Cd2(AsO4)F (C2/c): calculated and measured properties

Volume
- calculated, DFT (r2SCAN): 14.21 Å³/atom
- expt.: 14.01 Å³/atom (diffraction)